r2SCAN predicts that Hf2In2C in R-3m (+3% biaxial strain in the (0001) plane, other dimensions held) (remark: doubtful) has a ΔE vs. the undeformed cell of 27.95 meV atom⁻¹.

r²SCAN+rVV10 predicts that MnPtSe4 in C2/m has a formation energy per atom of -0.5 eV per atom.

PBEsol gives NdAuAl in P-62m a volumetric mass density of 9.549 g cm⁻³, an average nearest-neighbour interatomic distance of 2.842 Å, a lattice parameter a of 7.243 Å, a lattice parameter c of 4.228 Å and a mean first-shell distance ⟨R⟩ for the Au site of 2.898 Å.

r2SCAN predicts that Pt8Ge in I4/mmm has a DOS within ~0.2 eV of EF of 0.975 states/eV per atom.

PBEsol gives CoPtF6 in P-31c a frequency of the lowest Γ-point optical mode (negative values denote imaginary frequencies) of 84.79 cm-1.

LDA predicts that SnIn2GeP4 in Fmm2 (remark: doubtful: it includes the strain energy of another functional's geometry) has a formation energy per atom of 0.0 eV per atom.

r²SCAN+rVV10 predicts that Pt3S4 in C2/m has an atomic volume of 17 Å^3/atom.

HSE06 gives TlTaF6 in R-3m (remark: doubtful: two programs disagree under PBEsol) a lattice parameter c of 16.08 Å.

When ZrMn2 (P63/mmc) is measured, the formation enthalpy is -74.1 kJ/mol (powder, high-temperature direct synthesis calorimetry). HSE06 predicts that ZrMn2 in Fd-3m (remark: doubtful: it includes the strain energy of another functional's geometry) has a formation energy per atom of 0.3 eV per atom.

PBEsol gives Ba2GaNbO6 in Fm-3m (remark: doubtful) a CBM effective mass of 1.58 m0.

r2SCAN gives a 2D form of HfZrTi2Se8 an ionization potential of 5.7 eV.

r2SCAN predicts that MgCd2Te3 in Imm2 has a K0 of 40 GPa.